Simulation summary

At the HSE06+D3 level, Bi2 Cl1 O4 Pb1 (P4/mmm, No. 123) shows a calculated bandgap of 0.0 eV.
According to r²SCAN, BaHfS3 (Pnma) has a calculated bandgap of 1.6 eV.
According to r²SCAN+rVV10, Nb4 Si1 Te4 (Ibam, No. 72) has a calculated bandgap of 0.0 eV.
At the HSE06 level, As1 Ga1 Ni1 O5 (C2/c, No. 15) shows a calculated bandgap of 3.8 eV.
According to GGA-PBE, Ir2 La1 U1 (R-3m, No. 166) has a calculated bandgap of 0.0 eV.
According to r²SCAN, Al2 Fe1 Ni1 (Fm-3m, No. 225) (spin-paired calculation) has a calculated bandgap of 0.0 eV.
At the HSE06 level, NaAg2TaTe4 (P-42m) shows a calculated bandgap of 1.6 eV.
At the r²SCAN level, Nb2Ir2GaAs (I-42d) shows a calculated bandgap of 0.6 eV.
At the HSE06 level, Fe6 Li5 P6 (Cmm2, No. 35) shows a calculated bandgap of 0.0 eV.
According to GW (G₀W₀@r²SCAN), Ba1 O6 Sb2 (P-31m, No. 162) (start: r²SCAN) has a calculated bandgap of 5.6 eV.
According to r²SCAN+rVV10, Cu1 Hg1 P1 S4 (I-4, No. 82) has a calculated bandgap of 1.1 eV.
In the lab, RbF (Fm-3m) shows a band gap of 10.3 eV. At the r²SCAN+U level, B1 RbF shows a calculated bandgap of 6.4 eV.
According to r²SCAN, Al5 Ir1 Os1 Re3 (P4mm, No. 99) has a calculated bandgap of 0.0 eV.
In the lab, Ba1 Se3 Ti1 (P63/mmc) shows a band gap of 0.2 eV (polarised FTIR transmission). At the GGA-PBE level, Ba1 Se3 Ti1 (P63/mmc, No. 194) shows a calculated bandgap of 0.0 eV.
According to GGA-PBE, Ba1 S8 Ti6 (R-3, No. 148) has a calculated bandgap of 0.0 eV.
According to r²SCAN+rVV10, Br8 Hf1 Th1 (I-4m2, No. 119) has a calculated bandgap of 2.8 eV.
At the HSE06 level, Sc2O2S (P63/mmc) shows a calculated bandgap of 3.2 eV.
At the HSE06 level, Br1 Ca1 H1 (P4/nmm, No. 129) shows a calculated bandgap of 5.2 eV.
In experiments on Ga1 Li1 S4 Si1 (monoclinic), the band gap is 4.11 eV (single crystal). At the HSEsol level, Ga1 Li1 S4 Si1 (I-4, No. 82) shows a calculated bandgap of 4.1 eV.
According to GGA-PBE, B3 Co1 Mo4 (I4/mcm, No. 140) has a calculated bandgap of 0.0 eV.
According to HSE06, Ba3Tm4O9 (R3) (remark: 4f levels left out) has a calculated bandgap of 5.2 eV.
According to r²SCAN+rVV10, As4 Cs2 Mn7 Te2 (Cmm2, No. 35) has a calculated bandgap of 0.6 eV.
Measurements on Fe2O3 (α) find a band gap of 2.2 eV (300 K, indirect). According to HSE06, Fe2O3 (Cmc21) has a calculated bandgap of 4.2 eV.
According to HSE06, F2 O3 Si2 (I213, No. 199) has a calculated bandgap of 8.2 eV.